Computed values

Pb$_3$SnTe$_4$ (space group #12), (001) in-plane biaxial strain of +1% / PBEsol / atomic volume 33 Å³ per atom
Pb$_6$MoW$_3$O$_{18}$ (space group #146) / PBEsol / atomic volume 16 Å³ per atom
Mg$_3$TeSe$_2$ (space group #71) / PBEsol / atomic volume 22 Å³ per atom
GdCuSTe (space group #166), +0.5% uniaxial strain parallel to [0001] / PET-OMat-S (machine-learned potential) / atomic volume 24 Å³ per atom
Cr$_3$Zn (space group #65) / SevenNet-0 (machine-learned potential) / atomic volume 12 Å³ per atom
C$_6$H$_8$N$_2$O$_2$ (space group #14), (001) in-plane biaxial strain of +2.4% / HSE06+D3(BJ) / atomic volume 9 Å³ per atom; vs experiment: unstrained C6H8N2O2 (P21/c): volume 9.31 Å³/atom (293 K, diffraction)
BiAsSe$_3$ (space group #11) / r2SCAN / atomic volume 28 Å³ per atom
Mn$_4$Pt$_2$CuAg (space group #21) / PBEsol / atomic volume 14 Å³ per atom
PbSrTi$_2$O$_6$ (space group #123), at 6 gigapascals / PBEsol / atomic volume 12 Å³ per atom
Sr$_2$Ca$_2$Sb$_2$Se (space group #139), at 1 gigapascals / PBEsol / atomic volume 33 Å³ per atom
BeCdPb$_2$As$_4$ (space group #82), -1.2% uniaxial strain parallel to [110] / PBEsol / atomic volume 26 Å³ per atom
AuSnSb (space group F-43m) / r2SCAN / atomic volume 26 Å³ per atom
Ni$_3$AgCu$_2$In$_2$ (space group #160) / MACE-MPA-0 (machine-learned potential) / atomic volume 14 Å³ per atom
Ni$_8$CuRhAl$_{10}$ (space group #139), (001) in-plane biaxial strain of +4.5% / r2SCAN / atomic volume 12 Å³ per atom
VRu$_3$ (space group #139) / N12 / atomic volume 13 Å³ per atom
SbGaO2Se (space group P4mm) / PBEsol+D3(BJ) / atomic volume 16 Å³ per atom
Pb2SeTe (space group R-3m) / PBEsol / atomic volume 31 Å³ per atom
TiW$_2$CrN$_4$ (space group #187) / PET-OMat-S (machine-learned potential) / atomic volume 10 Å³ per atom
Rh6CuNiAl4 (space group I4/mmm), -1.2% biaxial strain in the (001) plane / PBEsol / atomic volume 13 Å³ per atom
AuSn$_2$Te$_3$ (space group #71) / PBEsol / atomic volume 28 Å³ per atom
SrTi$_2$HfO$_6$ (space group #123), at 6 gigapascals / LDA / atomic volume 11 Å³ per atom
In$_4$GaP$_4$As (space group #119) / r2SCAN / atomic volume 25 Å³ per atom
Mn$_3$Pt (space group #115), (100) in-plane biaxial strain of +1.5% / PBEsol / atomic volume 13 Å³ per atom; vs experiment: unstrained Mn3Pt (Pm-3m): volume 14.08 Å³/atom (diffraction)
CdCrRh$_4$Ga$_2$ (space group #123) / r2SCAN+rVV10 / atomic volume 14 Å³ per atom
C$_3$H$_{12}$GaN (space group #160), at 2 gigapascals / r2SCAN+D3(BJ) / atomic volume 8 Å³ per atom; vs experiment: C3H12GaN (R3m) at ambient pressure: volume 9.78 Å³/atom (150 K, diffraction)
VTe (space group #63), -1.2% uniaxial strain parallel to [100] / SevenNet-0 (machine-learned potential) (remark: doubtful: it relaxed to a cell whose proportions differ from the given one's by over 8%) / atomic volume 22 Å³ per atom; vs experiment: unstrained VTe (P63/mmc): volume 20.61 Å³/atom (diffraction)
Be$_2$F$_3$I (space group #8), +1% uniaxial strain parallel to [010] / rev-vdW-DF2 / atomic volume 19 Å³ per atom
ScPt$_2$Cd (space group #123) / r2SCAN / atomic volume 17 Å³ per atom
LaAlWO6 (space group P312) / PET-OMat-S (machine-learned potential) / atomic volume 13 Å³ per atom
Hf3ZrS8 (space group R-3m) / r2SCAN+D3(BJ) / atomic volume 23 Å³ per atom
NbPtS$_2$Se$_2$ (space group #6), at 1 gigapascals / r2SCAN+D3(BJ) / atomic volume 20 Å³ per atom
Ir3Si (space group I4/mcm), -2% biaxial strain in the (110) plane / r2SCAN / atomic volume 13 Å³ per atom